Simulation summary

At the HSE06 level, brookite titania (010) (13.9 Å thick) shows a calculated energy gap of 3.77 eV. In experiments on bulk TiO2 (brookite, Pbca), the band gap is 3.2 eV (direct). According to PET-OMat-S+D3(BJ) (machine-learned potential), In2GaB3N3P3 [P31m] has a G_Hill of 85.71 GPa, an aggregate Young's modulus Y (VRH) of 213.5 GPa, an elastic tensor component C11 of 268.4 GPa, an elastic tensor component C12 of 71.34 GPa, an elastic tensor component C13 of 53.17 GPa and an elastic tensor component C33 of 374.8 GPa. According to LDA, PdNiGeSi [P21] (remark: doubtful: it includes the strain energy of another functional's geometry) has an enthalpy of formation of -0.37 eV per atom. According to PBEsol, Sc4AsP3 [Pm-3m] has a calculated energy gap of 0.00 eV. According to LDA, Rb2N2O3SeS2 [Pm] (remark: doubtful: it includes the strain energy of another functional's geometry) has an enthalpy of formation of -0.65 eV per atom. At the optB88-vdW level, the (100) surface of HfO2 [P42/nmc] (7.2 Å film) shows an electron affinity of 2.38 eV. As measured, HfO2 (phase not stated) has an electron affinity of 2.7 eV. According to PBE, Cu2HgI4 (cuprous mercuric iodide) [P-42m] has a mean atomic volume of 35.0 Å³ per atom. Measurements on Cu2HgI4 (P-42m) find a volume of 32.40 Å³/atom (diffraction). According to PBE+D3(BJ), a sheet of Sn3Se5S [R3] (1 layer) (remark: doubtful) has an ionization potential (IP) of 6.09 eV. According to PET-MAD-S 1.6 (machine-learned potential), LiMgAs (100) [P4/nmm] (7.9 Å thick) has a γ_surf of 0.80 J/m2. According to MACE-MPA-0 (machine-learned potential), BaZrAl4Si2Ge2 [P2/m] has a compression modulus of 68 GPa. According to PBEsol, ZnGeO3 (zinc metagermanate) [C2/c] has an enthalpy of formation of -1.61 eV per atom. According to SevenNet-l3i5 (machine-learned potential), the neutral H_i defect in cubic vanadium monocarbide (V-rich limit, 32-atom supercell) has an energy of formation of 1.08 eV. At the LDA level, the (100) surface of VIrO4 [Cmmm] (6.3 Å film) shows a density of states N(E) averaged over approximately E_F ± 0.2 eV of 0.817 states/eV per atom. According to PBE, beta-TaNO (001) [P21/c] (5.2 Å thick) has a mean nearest-neighbour (NN) spacing of 1.921 angstrom, a slab thickness between the outermost nuclei of 4.532 angstrom and a shortest interatomic distance d_min of 1.902 angstrom. According to PBE, Li2CuMoWO8 [P1] (remark: doubtful) has a m_h* (harmonic average over directions) of 1.826 m_e. According to HSE06, Sr2HfZrO6 (100) [I4/m] (11.5 Å thick) has an electron affinity of 1.63 eV.